Within r2SCAN meta-GGA, Fe-site Mo (Mo_{Fe}) in L21 FeCo2Ga (1 in every 8 substituted) is found to have a substitutional energy of 0.79 eV.
Ba2LaRuS3O3 [Fmm2] was studied in PBEsol+DMFT, where its largest screened d-shell local moment in the paramagnetic phase equals 2.300 μB and its largest instantaneous d-shell moment m_inst equals 2.646 μB.
Ca5Pb3 [P63/mcm] was studied in DFT-LDA, where its mean density of states in a window of roughly ±0.4 eV centred on EF equals 0.658 states/eV per atom.
Within rVV10, Sb2S3 [P-1] is found to have a mean atomic volume of 28.6 Å³ per atom. In the lab, Sb2S3 (Pnma) shows a volume of 24.30 Å³/atom (diffraction).
A (110) slab of FrRbMnF6 [F-43m] (film thickness 12.5 Å) was studied in r2SCAN meta-GGA, where its electron affinity equals 4.21 eV.
Within r2SCAN+D3(BJ), V substituting for Sn in HfSnSe4 [P-3m1] (1 in 6) (remark: doubtful) is found to have a net magnetic moment of the simulation cell (spin only) of 1 μB.
Within HSE06 hybrid DFT, Ga5AlP5Sb [Pmm2] is found to have an enthalpy of formation of -0.46 eV/atom.
Within r2SCAN meta-GGA, a (001) slab of TiNb2Si6 [C222] (film thickness 13.1 Å) is found to have a mean nearest-neighbor separation of 2.560 angstrom, a height difference between the highest and lowest nuclei in the film of 10.94 angstrom and a minimum distance between any two atoms of 2.543 angstrom.
The (001) surface of WRu12 [Im-3] (7.1 Å film) was studied in HSE06 hybrid DFT, where its WF equals 4.83 eV.
The (11-20) surface of HfPd2P2 [P-3m1] (5.8 Å film) was studied in r2SCAN meta-GGA, where its WF equals 4.72 eV.
Within DFT (PBEsol), a neutral Sn-on-Se antisite (8-fold site) in a sheet of W2SnS4Se2 (27-atom cell) (remark: doubtful) is found to have an electron affinity of 4.96 eV.
Within MS-B86bl, Mg3ZnCd2Se3Te3 [Cm] is found to have a directionally averaged hole effective mass (harmonic mean) of 0.280 m_0.